Simulation summary

1. tetragonal rubidium hyperoxide (RbO2) (space group No. 139): PBE+D3 mean atomic volume 21.0 A^3/atom; vs experimental value: volume = 21.23 Å³/atom (diffraction)
2. CuAu-I Ga0.5Al0.5As, -3.6% [001] uniaxial strain, lateral dimensions fixed: HSE06@PBE calculated band gap Eg 1.77 eV